| formula | space group | theory | formation enthalpy [eV/atom] | experiment |
|---|---|---|---|---|
| Ba$_2$PbBi$_2$ | Immm, orthorhombic | PBEsol | -0.8 | - |
| Heusler Ru$_2$HfAl | - | r²SCAN | -0.8 | - |
| AuInO$_2$ | I-42d, tetragonal | PBEsol | -0.5 | - |
| Au$_3$Cd | Pm-3m, cubic | r²SCAN | -0.2 | - |
| CaPb3 | Pm-3m | r²SCAN | -0.4 | - |
| SrCa$_3$Pt | I4mm, tetragonal | r²SCAN | -0.5 | - |
| ordered Hg$_{1.25}$Cd$_{0.75}$Se | P3m1, trigonal | r²SCAN+rVV10 | -0.4 | - |
| MgIn$_2$Te$_4$ | I-42m, tetragonal | r²SCAN+rVV10 | -0.6 | - |
| BaAl$_3$Ge | I4mm, tetragonal | r²SCAN | -0.3 | - |
| ScS | P6$_3$/mmc, hexagonal | r²SCAN+rVV10 | -2.2 | ScS (Fm-3m): formation enthalpy -413 kJ/mol (powder, 298 K, mass-loss Knudsen effusion) |
| MgBe$_2$P$_2$ | P-3m1, trigonal | r²SCAN+rVV10 | -0.6 | - |
| Sc(IO$_3$)(SeO$_3$) | P3, trigonal | r²SCAN | -1.4 | - |
| NaSbSe$_2$ | C2/c, monoclinic | HSE06 | -0.7 | - |
| BaZnAl$_2$Si | I4mm, tetragonal | r²SCAN | -0.3 | - |
| Na$_2$SnI$_4$ | P-1, triclinic | r²SCAN | -1.1 | - |
| Li$_5$InB$_4$ | P2/m, monoclinic | r²SCAN | -0.2 | - |
| HfTeCl$_2$ | Immm, orthorhombic | PBE | -1.2 | - |
| LaCoBe$_2$ | Cmmm, orthorhombic | r²SCAN+rVV10 | 0.2 | - |
| Li$_2$AgB$_2$ | R-3m, rhombohedral | r²SCAN+rVV10 | -0.1 | - |
| Tl$_3$InCl$_4$ | Pmmn, orthorhombic | r²SCAN+rVV10 | -1.1 | - |
| ZnV2O6 | P-1 | r²SCAN | -2.3 | - |
| KHCl$_2$ | I4/mcm, tetragonal | r²SCAN | -1.4 | - |
| Mg$_4$BeSi$_{10}$O$_{25}$ | Ccc2, orthorhombic | r²SCAN | -3.0 | - |
| ordered Na$_{0.5}$Li$_{0.5}$F | P3m1, trigonal | r²SCAN+rVV10 | -3.0 | - |